rVV10 run on Ca6SO2F6 in #162 finished: V/N = 15.1 Å3/atom
HSE12 run on Ag8Ni in #139 finished: V/N = 16.9 Å3/atom
LDA run on Ca3Mg2Au2P4 in #164 finished: V/N = 20.2 Å3/atom
SevenNet-0 (machine-learned potential) run on B3AlNP3 in #38 finished: V/N = 11.4 Å3/atom
PET-OMat-S (machine-learned potential) run on Cd2ZnS2Te in #156 finished: V/N = 27.3 Å3/atom
r²SCAN+D3(BJ) run on PdSe2 in Fd-3m finished: V/N = 22.7 Å3/atom; vs experimental value: PdSe2 (Pbca): volume 21.20 Å³/atom (diffraction)
PBEsol run on CaSc2CSn in #123 finished: V/N = 19.8 Å3/atom
HSE06 run on Ba3Mg2Cu2Sb4 in #164 finished: V/N = 30.6 Å3/atom
MACE-MPA-0 (machine-learned potential) run on SrSiS3 in #221 finished: V/N = 20.4 Å3/atom
HSE06+D3 run on BiCl3 in Pmmn finished: V/N = 30.1 Å3/atom; vs experimental value: BiCl3 (Pna21): volume 27.58 Å³/atom (diffraction)
r2SCAN run on In5GaAl2N2P6 in #8, under uniaxial strain of +2% in the [001] direction finished: V/N = 21.2 Å3/atom
WC run on β-PbO2, +2% biaxial strain parallel to (001) finished: V/N = 14.4 Å3/atom; vs experimental value: unstrained PbO2 (P42/mnm): volume 13.87 Å³/atom (diffraction)
r2SCAN run on ordered Al0.5Ga0.5N in #164 finished: V/N = 8.8 Å3/atom
LDA run on Cs4RbKSb2 in #187 finished: V/N = 45.1 Å3/atom
vdW-DF3-opt2 run on rocksalt CdTe in #225, +0.75% biaxial strain parallel to (111) finished: V/N = 27.9 Å3/atom; vs experimental value: unstrained CdTe (F-43m): volume 34.01 Å³/atom (diffraction)
r2SCAN run on CsBrCl2 in #194 finished: V/N = 51.1 Å3/atom
EAM (force field) run on Ni5PtAl2 in #139 finished: V/N = 12.4 Å3/atom
GFN1-xTB (tight binding) run on In3Ga4SbAs6 in #8, +2% biaxial strain parallel to (001) finished: V/N = 25.7 Å3/atom
HSE06 run on LiHgPS4 in #82 finished: V/N = 23.7 Å3/atom
SevenNet-0 (machine-learned potential) run on Co2Al5 in #194, -0.8% biaxial strain parallel to (11-20) finished: V/N = 13.8 Å3/atom; vs experimental value: unstrained Co2Al5 (P63/mmc): volume 13.67 Å³/atom (diffraction)
SevenNet-0+D3(BJ) (machine-learned potential) run on GaSBr in #38 (remark: doubtful: it relaxed to a cell whose proportions differ from the given one's by over 8%) finished: V/N = 28.0 Å3/atom
PBEsol run on La4PtO8 in #65 finished: V/N = 14.1 Å3/atom
LDA run on InAt in #225 finished: V/N = 39.7 Å3/atom
vdW-DF2 run on Al4Te4BrClI2 in P1 finished: V/N = 38.8 Å3/atom